DFT results

Q: What does PBEsol give for a neutral O vacancy (next to 2 Mg and 4 Mn) in Mg3Mn2O5 (C2/m) (30-atom cell) (remark: not the ground state)?
A: The M_tot per cell is 28.07 Bohr magnetons and the largest single-site spin moment (m_max) is 4.348 Bohr magnetons.

Q: What does PBEsol give for a neutral missing nitrogen atom (next to 4 Nb and 2 Ti) in Ti₂NbN₃ (No. 139) (30 atoms per supercell)?
A: The N(E) within ~0.4 eV of E_F is 0.435 states/eV per atom.

Q: What does r²SCAN+rVV10 give for a hafnium titanate(100) slab (No. 12) (10.3 Å thick layer)?
A: The CBM depth below vacuum is 3.51 eV.

Task: estimate the PBE result for L12 CuPt3 (Pm-3m).
Answer: average volume per atom 14.8 Å³/atom

When ZnSe (P63mc) is measured, a = 3.996 Å (wurtzite, 298 K, metastable phase).
Task: estimate the PBEsol result for wurtzite zinc monoselenide.
Answer: lattice parameter along the a axis 3.976 Å and lattice parameter c 6.533 Å

Task: estimate the PBE+D3(BJ) result for a freestanding sheet of Cd₂ZnCl₆ (No. 12) (thickness 1 layer).
Answer: cleavage energy E_cl 0.19 J/m^2

Q: What does PBEsol give for SrCuSb (No. 194)?
A: The N(E) within ~0.4 eV of E_F is 0.256 states/eV per atom.

Task: estimate the HSE06@PBE result for a freestanding sheet of BiSbTe₃ (No. 160) (2 monolayers).
Answer: theoretical band gap 0.68 eV

Task: estimate the r2SCAN result for an anatase iridium(IV) oxide(110) slab (6.8 Å thick layer).
Answer: nearest-neighbor distance averaged over all atoms 1.917 Å, vertical distance between the film's topmost and bottommost nuclei 5.294 Å and min. internuclear distance 1.890 Å

Q: What does PBE give for a Nb₂Cr₂CN(110) slab (No. 99) (8.6 Å thick layer) (remark: doubtful)?
A: The workfunction is 3.87 eV.

In the lab, SnSSe (alloy, P-3m1) shows a band gap of 1.59 eV (nanostructure, diffuse reflectance).
Q: What does r²SCAN+D3(BJ) give for a sheet of SnSSe (P3m1) (3 layers)?
A: The theoretical band gap is 1.00 eV.

Task: estimate the PBEsol result for a gold atom occupying a copper lattice site in Ag₂CuSn (No. 25) (dopant: Au, 12.5%).
Answer: N(E) within ~0.4 eV of E_F 0.262 states/eV per atom